Compound	Symmetry	Case	experiment	Functional	Result
Ti3O4	I4/mmm, #139	-	-	DFT-r2SCAN	calculated electronic band gap 0.00 eV
BaPt2	P6/mmm	-	-	r²SCAN, for the best-conducting or the mean polarisation	energy of the first plasmon for the polarisation of highest conductivity or averaged over polarisations 8.37 eV
antiperovskite InSc3B	Pm-3m, #221	-	-	DFT-r2SCAN	ΔH_f -0.49 eV/atom
NbBiO4	C2/c, #15	-	NbBiO4 (phase not stated): band gap = 3.5 eV	DD-r²SCANH with spin-orbit coupling	calculated electronic band gap 3.78 eV
AcBO3	P21/m, #11	temperature: 300	-	Boltzmann equation in PET-OMat, on a structure that the potential relaxed and DFT didn't	average phonon thermal conductivity at 300 K from Boltzmann transport with an ML potential 2.11 W m⁻¹ K⁻¹; largest principal value of the lattice thermal conductivity tensor at 300 K (machine learning interatomic potential, phonon BTE) 2.71 W m⁻¹ K⁻¹; phonon thermal conductivity κ_ph in the direction where it is lowest, from the Boltzmann equation with an ML potential at 300 K 1.60 W m⁻¹ K⁻¹; ratio of largest to smallest principal lattice thermal conductivity at 300 K from the phonon Boltzmann equation with a machine-learnt potential 1.70; κ_L,avg (300 K, isotopically pure, BTE, MLIP) 2.13 W m⁻¹ K⁻¹; mode-averaged relative phonon linewidth ⟨Γ/ω⟩ (MLFF + BTE, 300 K) 5.6 %
LiGeBO4	P63	-	-	r²SCAN+rVV10	calculated electronic band gap 4.99 eV
Li5Ir2PdPt2	P-6m2	wavelength: 633, thickness: 10	-	r²SCAN+rVV10	b* (yellowness/blueness) -5; chroma 5; flat-surface solar absorptance 38 %; visible light transmittance of a film 10 nm thick 35 %; width of the energy window where the principal components of Re ε differ in sign 0.74 eV; difference in reflectivity between polarization directions at a wavelength of 633 nm 32 points
dolomite-type BaTi(BO3)2	R-3	-	volume = 11.92 Å³/atom (diffraction)	DFT-HSE06	mean atomic volume 12.1 Å³ per atom
ordered Mg0.6Hg0.4	P4/mbm, #127	-	-	DFT-PBE	magnetic moment 0.00 μB per atom
RbHSe	Pmc21, #26	-	-	r²SCAN+rVV10	mean atomic volume 24.4 Å³ per atom
BeNaF3	Cc, #9	-	-	r²SCAN+rVV10	mean atomic volume 13.2 Å³ per atom
Cu3Pd2Sr	P6/mmm, #191	-	-	DFT-PBEsol	bulk resistivity at room temperature 7.3 μΩ·cm
ZnRb6Te4	P63mc, #186	-	-	r²SCAN+rVV10	mean atomic volume 42.5 Å³ per atom
Ca3SnS4	Pm-3m	-	-	r²SCAN+rVV10	ΔH_f -1.97 eV/atom
PtCd6O8	Fm-3m, #225	-	-	a calculation of effective masses (r²SCAN on HSE06's structure, without spin-orbit coupling)	mean hole effective mass m_h* 1.35 m_e; conduction-band density of states effective mass 0.22 m_e; minimum directional electron effective mass 0.22 m_e; heaviest principal electron mass 0.22 m_e; energy separation to the next conduction band at the CBM 3.26 eV; hole density-of-states effective mass 2.76 m_e
BaNiO3-type TiBaSe3	-	-	-	r²SCAN+rVV10	ΔH_f -1.77 eV/atom
InCuPt2	P4/mmm, #123	-	-	DFT-r2SCAN	r2SCAN square-wire resistivity ρ (w = 8 nm, T = 300 K) 16.5 μΩ·cm
Ba2MoO5	P21/c	-	-	DFT-r2SCAN	ΔH_f -2.75 eV/atom
ReNaO3	Pm-3m, #221	-	-	r²SCAN+rVV10	mean atomic volume 11.3 Å³ per atom
HfRb3SbS2	Cm, #8	-	-	DFT-PBE	ΔH_f -0.94 eV/atom
Sr2LiGe6	Cm, #8	-	-	DFT-r2SCAN	mean atomic volume 23.9 Å³ per atom
Be8Ni4Sc	I4/mmm, #139	-	-	DFT-r2SCAN	D_calc 4.50 g/cm^3; cohesive energy of the solid 4.34 eV/atom; electronic density of states at the Fermi level N(E_F) 0.42 per eV per atom
IrGa3S3	Cm, #8	-	-	r²SCAN+rVV10	frequency of the lowest Γ-point optical mode 112 cm-1; frequency of the highest optical mode at the Γ point (LO–TO splitting included) 391 cm-1
BaSbS3	P21/c	gap: G0W0, wavelength: 589, thickness: 500	-	r²SCAN with independent particles and G0W0's gap, at long wavelengths	independent-particle refractive index in the long-wavelength limit 2.22; zero-frequency birefringence at the independent-particle level 0.054